Calculated properties

1. W₂MoO₉ in P-3m1, +2.4% (11-20) biaxial strain: HSE06@PBE theoretical smallest direct gap 2.148 eV
2. Al₈Se₅S₃ in P3m1, at the lattice parameters of Ga₈Se₅S₃: r2SCAN+D3(BJ) theoretical smallest direct gap 2.493 eV
3. BaPdF₄ in I4/mcm: HSE06@PBE theoretical smallest direct gap 3.491 eV
4. MgAl₂O₄ spinel: B3LYP theoretical smallest direct gap 7.598 eV
5. Sn₂Ge₂SeSTe₂ in Pm, -1.5% (001) biaxial strain: rev-vdW-DF2 theoretical smallest direct gap 0.516 eV
6. SrAl₂SnO₆ in I-42m: r²SCAN theoretical smallest direct gap 1.495 eV
7. orthorhombic MgGeN2 in Pna21, -1.5% uniaxial strain along [001]: HSE06@PBE theoretical smallest direct gap 4.062 eV [expt.: MgGeN2 (Pna21): band gap 4.28 eV (film, optical transmittance)]
8. zinc-blende AlP in F-43m, on the lattice of GaP: PW91 theoretical smallest direct gap 3.097 eV [expt.: unstrained AlP (zincblende, F-43m): smallest direct gap 3.62 eV (298 K)]
9. SrZn2As2 in P-3m1: PBEsol theoretical smallest direct gap 0.328 eV
10. rutile SnO₂ in P4₂/mnm, +2% (110) biaxial strain: GW (G0W0 from PBEsol) theoretical smallest direct gap 2.021 eV [expt.: unstrained SnO2 (P42/mnm): band gap 3.6 eV (bulk)]
11. Cs2FCl in R-3m, +2.4% biaxial strain in the (0001) plane: SCAN theoretical smallest direct gap 5.602 eV
12. Ca3PBi in Pm-3m: HSEsol theoretical smallest direct gap 0.620 eV
13. GeBiSbTe₄ in R3m, +1% (0001) biaxial strain: HSE06 (remark: doubtful: the step to a band edge, which was taken from another method's bands, may not hold here) theoretical smallest direct gap 0.268 eV [expt.: unstrained GeBiSbTe4 (trigonal, R-3m): band gap 0.2 eV]
14. LuTaO₄ in P-4m2: PBEsol theoretical smallest direct gap 2.650 eV
15. TiWO₅ in I4mm, at the lattice parameters of HfWO₅: revTPSS theoretical smallest direct gap 0.653 eV
16. Bi₂Te₃ in R-3m: GW (G0W0 from PBEsol) theoretical smallest direct gap 0.470 eV [expt.: smallest direct gap 0.18 eV]
17. Ga₃Al₂Sb₅ in R3m, under uniaxial strain of +3% in the [1-100] direction: PBEsol (remark: doubtful: the gap is so narrow that the bands may be crossed or inverted) theoretical smallest direct gap 0.017 eV [expt.: Al0.4Ga0.6Sb (alloy, F-43m): band gap 1.16 eV (300 K, cast ingot, p-type 8.6e17 to 2.8e18 cm-3, optical)]
18. Zn₂SSe in P3m1, under uniaxial strain of -1.5% in the [11-20] direction: WC theoretical smallest direct gap 1.182 eV
19. Nb₂O₅ in P2₁/m: PBE0+D3(BJ)-ATM theoretical smallest direct gap 5.103 eV [expt.: Nb2O5 (orthorhombic, Pbam): band gap 3.5 eV]
20. KLaHf₂O₆ in Pmm2: PBE0@PBE theoretical smallest direct gap 6.472 eV
21. brookite TiO2 in Pbca: HSE06 theoretical smallest direct gap 3.780 eV [expt.: band gap 3.0 eV (brookite)]
22. Mg₃H₄Se₅ in P-3m1, at a pressure of 4 GPa: PBE+D3(BJ) theoretical smallest direct gap 2.299 eV
23. alpha-NaH₂N, under uniaxial strain of +1.5% in the [001] direction: HSE06@PBE theoretical smallest direct gap 3.301 eV
24. monoclinic HfO₂ in P2₁/c, under uniaxial strain of -3% in the [001] direction: HSE06@PBE theoretical smallest direct gap 6.188 eV [expt.: unstrained HfO2 (monoclinic, P21/c): smallest direct gap 5.61 eV (powder, 300 K, diffuse reflectance)]